We ran LDA on NSc₂TiZn (space group P4/mmm, #123) (-3% uniaxial strain along [001]) and found that its density of states within about 0.2 eV of the Fermi level is 0.617 states/eV per atom, its energy relative to the unstrained cell is 13.66 meV/atom and its uniaxial stress, positive in tension is -9.677 GPa.

We ran GGA-PBEsol on Sr2Cu2CdO2Se2 (space group I4/mmm) (on the lattice of Sr2Cu2ZnO2Se2) and found that its density of states within about 0.2 eV of the Fermi level is 0.034 states/eV per atom, its shear modulus (Hill average) is 38.57 GPa, its Young's modulus (Hill average) is 103.9 GPa, its elastic constant C11 is 263.4 GPa, its elastic constant C12 is 104.6 GPa and its elastic constant C13 is 65.30 GPa.

When HfN₅Nb₄ (space group C2/m, #12) is calculated with GGA-PBEsol, the density of states within about 0.2 eV of the Fermi level is 0.393 states/eV per atom.

When CGaMo₂ MAX phase (space group P6₃/mmc, #194) (+6.75% shear strain between [1-100] and [11-20]) is calculated with optB88-vdW, the density of states within about 0.2 eV of the Fermi level is 0.609 states/eV per atom.

We ran GGA-PBEsol on CuNi₃Pt₄ (space group P4/mmm, #123) (+1% uniaxial strain along [001]) and found that its density of states within about 0.2 eV of the Fermi level is 1.370 states/eV per atom, its spin polarisation near the Fermi level is -42.39 %, its largest spin moment on one atom is 0.695 μB, its magnetocrystalline anisotropy (positive for an easy axis) is 0.218 meV/atom, its magnetocrystalline anisotropy per volume (positive for an easy axis) is 2.688 MJ/m³ and its orbital moment of the most magnetic element is 0.017 μB.

We ran r²SCAN on Ge₃PdSr (space group I4mm, #107) and found that its density of states within about 0.2 eV of the Fermi level is 0.364 states/eV per atom, its shear modulus (Hill average) is 33.43 GPa, its Young's modulus (Hill average) is 88.01 GPa, its elastic constant C11 is 116.9 GPa, its elastic constant C12 is 58.63 GPa and its elastic constant C13 is 60.99 GPa.

We ran MGGAC on CoCu₆Ni (space group P6̄m2, #187) and found that its density of states within about 0.2 eV of the Fermi level is 0.446 states/eV per atom and its largest spin moment on one atom is 1.979 μB.

We ran r²SCAN on GaB4P5 (space group R3m) (-0.5% biaxial strain in the (0001) plane) and found that its density of states within about 0.2 eV of the Fermi level is 0.077 states/eV per atom, its energy relative to the unstrained cell is 0.789 meV/atom and its mean in-plane stress, positive in tension is -1.669 GPa.

We ran HSE12s on aluminum diboride (AlB₂) (space group P6/mmm, #191) (+1% uniaxial strain along [11-20]) and found that its density of states within about 0.2 eV of the Fermi level is 0.107 states/eV per atom, its energy relative to the unstrained cell is 1.488 meV/atom and its uniaxial stress, positive in tension is 5.807 GPa.

We ran GGA-PBEsol on La2NiAl4Ge2 (space group I4/mmm) and found that its density of states within about 0.2 eV of the Fermi level is 0.502 states/eV per atom.

When In2Al2NAs3 (space group Pmm2) (+2% uniaxial strain along [001]) is calculated with mBEEF, the density of states within about 0.2 eV of the Fermi level is 0.022 states/eV per atom.

When AlBPSb (space group Pm, #6) (-3% biaxial strain in the (001) plane) is calculated with HSE, the density of states within about 0.2 eV of the Fermi level is 0.130 states/eV per atom.

We ran GGA-PBEsol on Al₂Ga₂N₃P (space group Cm, #8) (+1% uniaxial strain along [001]) and found that its density of states within about 0.2 eV of the Fermi level is 0.039 states/eV per atom, its energy relative to the unstrained cell is 0.770 meV/atom and its uniaxial stress, positive in tension is 1.894 GPa.

We ran MS0 on In₂OTi₆ (space group P3̄m1, #164) (started as C2/m) and found that its density of states within about 0.2 eV of the Fermi level is 0.954 states/eV per atom and its energy relative to the P-3m1 structure is 0.00 meV/atom.

When NiPdSnSr (space group P6̄m2, #187) is calculated with HSE, the density of states within about 0.2 eV of the Fermi level is 0.441 states/eV per atom.

When LaAuCuGa2 (space group P4/nmm) (+1% biaxial strain in the (001) plane) is calculated with GGA-PBEsol, the density of states within about 0.2 eV of the Fermi level is 0.593 states/eV per atom and the mean in-plane stress, positive in tension is 1.158 GPa.

When SnTi₃ (space group Pm3̄m, #221) (+1.2% biaxial strain in the (110) plane) is calculated with r²SCAN, the density of states within about 0.2 eV of the Fermi level is 1.236 states/eV per atom, the mean Fermi velocity is 1.852 10⁵ m/s, the energy relative to the unstrained cell is 4.016 meV/atom and the mean in-plane stress, positive in tension is 2.904 GPa.

When CsMgNaPb (space group Ama2, #40) (-0.75% uniaxial strain along [001]) is calculated with r²SCAN+rVV10 (remark: doubtful: the average over energy may be far from the value at the Fermi level itself, and can even change the other way), the density of states within about 0.2 eV of the Fermi level is 0.298 states/eV per atom.

When Mn3B2 (space group P4/mbm) (at 6 GPa) is calculated with r²SCAN, the density of states within about 0.2 eV of the Fermi level is 0.536 states/eV per atom, the spin polarisation near the Fermi level is 43.72 % and the largest spin moment on one atom is 2.043 μB.

We ran GGA-PBEsol on C₅Nb₂Ta₂Ti (space group R3m, #160) (at 4 GPa) and found that its density of states within about 0.2 eV of the Fermi level is 0.303 states/eV per atom.

When Ta2VSiC4 (space group P3m1) is calculated with GGA-PBEsol, the density of states within about 0.2 eV of the Fermi level is 0.539 states/eV per atom.

When Ba₃BiO (space group Pm3̄m, #221) (+2% biaxial strain in the (111) plane, other dimensions held) is calculated with GGA-PBEsol, the density of states within about 0.2 eV of the Fermi level is 0.542 states/eV per atom, the energy relative to the unstrained cell is 6.741 meV/atom and the mean in-plane stress, positive in tension is 1.773 GPa.

We ran r²SCAN on GeVW (space group P4/nmm, #129) and found that its density of states within about 0.2 eV of the Fermi level is 0.819 states/eV per atom.

We ran BLYP on Ag₂Se₄SnSr (space group I4̄2m, #121) and found that its density of states within about 0.2 eV of the Fermi level is 0.039 states/eV per atom.

We ran GGA-PBEsol on AlDyZn (space group P6̄2m, #189) and found that its density of states within about 0.2 eV of the Fermi level is 2.655 states/eV per atom, its spin polarisation near the Fermi level is -83.80 % and its largest spin moment on one atom is 4.673 μB.

When Mg4Sc5Ni (space group P4/mmm) (+2% uniaxial strain along [001]) is calculated with OFR2, the density of states within about 0.2 eV of the Fermi level is 0.956 states/eV per atom.

We ran MS0 on AgCo₄Ti₅ (space group P4/mmm, #123) (+1.5% uniaxial strain along [110]) and found that its density of states within about 0.2 eV of the Fermi level is 0.570 states/eV per atom, its spin polarisation near the Fermi level is 53.61 % and its largest spin moment on one atom is 1.309 μB.

We ran HSE on PSeU (space group P4/nmm, #129) (+1.6% uniaxial strain along [001]) and found that its density of states within about 0.2 eV of the Fermi level is 0.269 states/eV per atom, its spin polarisation near the Fermi level is 30.80 %, its largest spin moment on one atom is 2.004 μB, its energy relative to the unstrained cell is 1.548 meV/atom and its uniaxial stress, positive in tension is 1.331 GPa. Measurements on unstrained PSeU (P4/nmm) find an ordered moment of 1.35 μB (for U, 4 K, neutron powder diffraction).

When CSbV₂ (space group P6₃/mmc, #194) (+1.5% biaxial strain in the (0001) plane) is calculated with GGA-PBEsol, the density of states within about 0.2 eV of the Fermi level is 0.986 states/eV per atom, the energy relative to the unstrained cell is 5.187 meV/atom and the mean in-plane stress, positive in tension is 4.441 GPa.

We ran r²SCAN+rVV10 on Hf₄S (space group Pm3̄m, #221) and found that its density of states within about 0.2 eV of the Fermi level is 0.551 states/eV per atom.

We ran HSE on FePt₃ (space group I4/mmm, #139) and found that its density of states within about 0.2 eV of the Fermi level is 0.574 states/eV per atom, its spin polarisation near the Fermi level is -32.03 % and its largest spin moment on one atom is 3.704 μB. When FePt3 (Pm-3m) is measured, the ordered moment is 3.3 μB (for Fe).

When Bi₄SSc₅ (space group I4/mmm, #139) is calculated with GGA-PBEsol, the density of states within about 0.2 eV of the Fermi level is 0.317 states/eV per atom.